Computed values

With r²SCAN, we obtain for the (10-12) surface of CaRu2O6 in P-31m a surface energy of 0.95 J/m2.
Calculations on Sr2RhHfO6 in P21/c with r²SCAN yield a calculated band gap of 0.00 eV.
Calculations on Sm2TlTe in Cmcm with r2SCAN+rVV10 yield a bulk modulus of 65 GPa.
Calculations on MnCo5Ga2 in P4/mmm with r²SCAN yield a mean surface energy of the equilibrium shape of 2.17 J/m², a flatness of the equilibrium shape of 1.01, an elongation of the equilibrium shape of 1, a sphericity of the equilibrium shape of 0.96 and a formation energy of a 5 nm particle of 0.003 eV per atom.
With LDA against the same mixture relaxed again, we obtain for Th5OsPt4 in I4/m (compare: mixture) an energy in LDA above the mixture of its competing phases of 15 meV per atom.
With r2SCAN+rVV10, against HSE06's band edges, we obtain for Ge on Se's site in Mg2HgSe3 in Cc a defect's donor level, below the conduction-band bottom of 1.12 eV, a defect's acceptor level, above the valence-band top of 1.53 eV and a defect's deepest level, from the nearer band edge of 1.08 eV.
Calculations on monazite lanthanum(III) phosphate with PBEsol ΔSCF, scaled to measurement yield an estimated energy of Ce³⁺'s lowest 4f-5d absorption of 4.50 eV.
Calculations on GdHO in F-43m with PBEsol, at the ground state's structure yield an estimated depth of Ce³⁺'s 5d level below the conduction band of 0.52 eV.
Calculations on C14 FeBe2 in P6_3/mmc with r²SCAN yield a net moment of 0.71 μB/atom. In the lab, it shows a saturation moment per atom of 0.6467 μB (5 K, magnetization).
With r²SCAN, we obtain for the (100) surface of CdZnGe2Sb4 in I-4 a surface energy of 0.49 J/m2.
With r²SCAN, we obtain for LaNi4Rh in Cmmm a net moment of 0.37 μB/atom.
With HSE06, we obtain for Ba15SrTi24O64 in Cm a calculated band gap of 4.34 eV.
With r2SCAN, against HSE06's band edges, we obtain for a substitutional Sr impurity at the Sn site in ZrSnO4 in Cmmm a defect's deepest level, from the nearer band edge of 1.11 eV.
Calculations on LaRh3PtB in P6/mmm with r²SCAN yield a density of 11.39 g/cm³, an energy above competing phases of -7 meV/atom, a cohesive energy of 6.05 eV/atom and a states at Fermi level of 0.80 per eV per atom.
With r²SCAN, we obtain for Mg4PtCu in I422 an energy of formation of -0.43 eV/atom.
Calculations on Li5SbO5 in C2/m with HSE06 yield a calculated least direct gap of 5.41 eV, a density of 3.71 g/cm³ and an energy above competing phases of -20 meV/atom.
With r²SCAN, we obtain for the dilute limit of Cu doping in Ti2Si in I4/mcm a heat of solution of Cu of 0.14 eV, a heat of solution of Cu at saturation of 0.49 eV, a change of volume by one atom of Cu of 0.5 Å³ and an excess of the heat at saturation over that from the element of 0.35 eV.
With r²SCAN, we obtain for the (20-1) surface of Sr2Rh2Sb in C2/c a work function of 3.03 eV.
With r2SCAN, against HSE06's band edges, we obtain for a substitutional Ru impurity at the Mo site in Ba7Sr5Mo4N16 in P2_1 a defect's donor level, below the conduction-band bottom of 1.30 eV, a defect's acceptor level, above the valence-band top of 2.72 eV and a defect's deepest level, from the nearer band edge of 1.30 eV.
With the study of a defect (r2SCAN+rVV10, along one configuration coordinate), we obtain for Ag on Cd's site in Cd2SnSiAs4 in I-4 a width of the defect's emission band at half its height, at 300 K of 0.14 eV.
Calculations on a Bi vacancy defect in rhombohedral BiAlO3 with the study of a defect (r2SCAN, against HSE06's band edges) yield a defect's formation energy in mid-gap, under the growth that favours it of 1.20 eV.
With r²SCAN, we obtain for hexagonal ErGaO3 an energy of formation of -3.05 eV/atom.
With r2SCAN+rVV10, we obtain for chalcopyrite-type zinc tin antimonide a shear modulus of 27 GPa and a Young's modulus of 69 GPa.
With r²SCAN, we obtain for the (311) surface of Sr17Cu18AuP18 in C2 a surface energy of 0.94 J/m2.
With HSE06, we obtain for Mg2GeO4 in Fd-3m an energy of formation of -2.42 eV/atom.
Calculations on the (30-1) surface of LaY3S6 in P2_1/m with r²SCAN yield a surface energy of 0.61 J/m2.
With r²SCAN, we obtain for TbPd5Ga2 in I4/mmm a density of 10.89 g/cm³, an energy above competing phases of 8 meV/atom and a states at Fermi level of 0.23 per eV per atom.
With rev-vdW-DF2, we obtain for the (0001) surface of 1T-TiTe2 in P-3m1 a work function of 5.08 eV. Measurements on TiTe2 (1T-CdI2 type, P-3m1) find a work function of 5.5 eV ((001) face, very-low-energy electron diffraction).
With r²SCAN, we obtain for Sc6Se5 in C2/m a volume of 21.3 Å³/atom.
Calculations on AgIr(SO4)2 in C2/m with r2SCAN, harmonic yield a lowest optical phonon at Γ (negative if imaginary) by r2SCAN of -28 cm⁻¹, a highest phonon at Γ without the LO shift by r2SCAN of 1283 cm⁻¹, a lowest phonon among the waves that double the cell (negative if imaginary) by r2SCAN of -50 cm⁻¹, a most imaginary phonon (negative, or 0 if there is none) by r2SCAN of -50 cm⁻¹ and a top of the phonon spectrum by r2SCAN of 1284 cm⁻¹.
With the study of doping limits (r2SCAN, against HSE06's band edges), we obtain for wurtzite GaN in P63mc a n-type doping limit below the conduction-band bottom of -1.21 eV and a p-type doping limit above the valence-band top of 0.14 eV.
With the study of a defect in HSE06 (with r2SCAN+rVV10's lattice and size correction), we obtain for interstitial Mg in ScSbS3 in P21/m a defect's donor level by HSE06, below the conduction-band bottom of 0.55 eV and a defect's deepest level by HSE06, from the nearer band edge of 0.55 eV.